Calculated properties

When ilmenite-type magnesium titanate is calculated with DFT (LDA), the elastic constant C33 is 285.3 GPa, the elastic constant C44 is 88.07 GPa, the Poisson's ratio (Hill average) is 0.283, the longitudinal speed of sound in a polycrystal is 8.817 km/s, the transverse speed of sound in a polycrystal is 4.848 km/s and the elastic Debye temperature is 749.9 K. In the lab, it shows a longitudinal speed of sound of 8.38 km/s (ilmenite structure, polycrystal), a transverse speed of sound of 4.49 km/s (ilmenite structure, polycrystal) and a Debye temperature of 687 K (from elastic constants, from the density and sound velocities measured by Liebermann).

We ran DFT-PBEsol on PbSi11 (space group P3m1) (on the lattice of GeSi11) and found that its elastic constant C33 is 183.9 GPa and its elastic constant C44 is 39.67 GPa.

We ran rVV10 on AlBNP (space group P-6m2) (remark: doubtful: it relaxed to a cell whose proportions differ from the given one's by over 8%) and found that its elastic constant C33 is 26.44 GPa, its elastic constant C44 is 5.32 GPa and its Poisson's ratio (Hill average) is 0.255.

We ran DFT-PBE on Be5Hf (space group P6/mmm) and found that its elastic constant C33 is 279.6 GPa, its elastic constant C44 is 162.0 GPa, its Poisson's ratio (Hill average) is 0.158, its longitudinal speed of sound in a polycrystal is 6.868 km/s, its transverse speed of sound in a polycrystal is 4.377 km/s and its elastic Debye temperature is 661.4 K.

When wurtzite tin carbide (space group P63mc) is calculated with DFT-PBEsol, the elastic constant C33 is 302.0 GPa and the elastic constant C44 is 75.47 GPa.

We ran PBE+D3(BJ) on NbSeTe (space group P63mc) and found that its elastic constant C33 is 75.52 GPa, its elastic constant C44 is 9.01 GPa and its Poisson's ratio (Hill average) is 0.285.

When YLuO3 (space group P3m1) is calculated with DFT-PBEsol, the elastic constant C33 is 192.2 GPa, the elastic constant C44 is 91.64 GPa, the Poisson's ratio (Hill average) is 0.358, the longitudinal speed of sound in a polycrystal is 5.270 km/s, the transverse speed of sound in a polycrystal is 2.480 km/s and the elastic Debye temperature is 356.0 K.

We ran DFT (LDA) on ordered In0.5Ga0.5Se (space group R3m) and found that its elastic constant C33 is 33.37 GPa and its elastic constant C44 is 10.94 GPa.

When HgZn5STe5 (space group P3m1) is calculated with DFT-r2SCAN, the elastic constant C33 is 102.8 GPa, the elastic constant C44 is 18.61 GPa, the Poisson's ratio (Hill average) is 0.309, the longitudinal speed of sound in a polycrystal is 3.658 km/s, the transverse speed of sound in a polycrystal is 1.921 km/s and the elastic Debye temperature is 210.4 K.

When wurtzite aluminum phosphide (space group P63mc) is calculated with DFT-r2SCAN, the elastic constant C33 is 185.9 GPa, the elastic constant C44 is 41.00 GPa, the Poisson's ratio (Hill average) is 0.267, the Vickers hardness (empirical estimate) is 7.535 GPa, the longitudinal speed of sound in a polycrystal is 8.194 km/s and the transverse speed of sound in a polycrystal is 4.622 km/s. When AlP (F-43m) is measured, the microindentation hardness is 5.5 GPa.

We ran PW91 on chalcopyrite magnesium silicon arsenide and found that its elastic constant C33 is 68.95 GPa, its elastic constant C44 is 41.27 GPa, its Poisson's ratio (Hill average) is 0.293, its longitudinal speed of sound in a polycrystal is 5.316 km/s, its transverse speed of sound in a polycrystal is 2.878 km/s and its elastic Debye temperature is 329.3 K.

We ran DFT-PBE on ScIn2AlO6 (space group P-6m2) and found that its elastic constant C33 is 261.1 GPa, its elastic constant C44 is 78.03 GPa, its Poisson's ratio (Hill average) is 0.317, its longitudinal speed of sound in a polycrystal is 6.888 km/s, its transverse speed of sound in a polycrystal is 3.568 km/s and its elastic Debye temperature is 516.1 K.